First-principles data

Q: What does a learned potential, quasi-harmonic to first order, on a structure that the potential relaxed and DFT didn't give for MoB$_3$ (space group R$\bar{3}$m)?
A: The thermal expansion coefficient along the c axis at room temperature from a machine-learned potential is 5.6 ppm/K.

Task: estimate the r2SCAN meta-GGA result for YB$_3$O$_6$ (space group Ibam).
Answer: magnetic moment per atom 0.00 Bohr magnetons per atom

Task: estimate the r²SCAN+rVV10 result for Hf$_4$SnC$_3$ (space group P6$_3$/mmc).
Answer: volumetric mass density 12.19 g/cm^3, energy relative to the most stable decomposition products 0 meV atom⁻¹, E$_{coh}$ per atom 7.69 eV/atom and DOS at the Fermi level 0.27 per eV per atom

Task: estimate the r²SCANh result for Cu$_2$CdIn$_2$Se$_5$ (space group Cm).
Answer: ΔE$_f$ -0.64 eV/atom

Q: What does r2SCAN meta-GGA give for the SrCu$_9$Si$_2$ (112) surface (space group I4$_1$/amd)?
A: The surface energy per unit area is 1.44 J/m^2.

Q: What does r²SCAN+rVV10 give for the La$_4$ZnTe$_3$ (201) surface (space group Cmmm)?
A: The surface energy per unit area is 0.66 J/m^2.

Q: What does the study of doping limits (r²SCAN+rVV10, against HSE06's band edges) give for CuGeAsS (space group Pmn2$_1$)?
A: The lowest Fermi level attainable by p-type doping, referenced to the VBM is -0.97 eV and the n-type doping limit (E$_{CBM}$ − E$_F$) is 0.03 eV.

Task: estimate the HSE06 hybrid DFT result for LiNbO3-type ZnSnO$_3$.
Answer: computed band-gap energy 3.13 eV
Experimentally, it has a band gap of 3.4 eV.

Q: What does r²SCAN+rVV10 give for CaAl$_2$O$_4$ (space group P6$_3$22)?
A: The ΔE$_f$ is -3.22 eV/atom.
As measured, CaAl2O4 (P21/c) has a formation enthalpy of -2320 kJ/mol (298 K, thermochemical tables).

Q: What does the study of a defect in HSE06 (with r²SCAN's lattice and size correction) give for the point defect Bi$_\text{S}$ in Ag$_2$ZnIn$_2$S$_5$ (space group Cm)?
A: The HSE06 donor ionization energy is 0.88 eV, the HSE06 defect acceptor level above the VBM is 1.26 eV and the HSE06 ionization energy of the deepest defect level, measured from the nearer band edge is 0.41 eV.

Q: What does G0W0 with spin-orbit coupling give for ordered Mg$_{0.75}$Zn$_{0.25}$Te (space group I$\bar{4}$2m)?
A: The computed band-gap energy is 3.39 eV.

Q: What does HSE06 hybrid DFT give for CaGeF$_6$ (space group Fm$\bar{3}$m)?
A: The computed minimum direct band gap is 8.87 eV and the computed SOC-corrected band gap is 8.86 eV.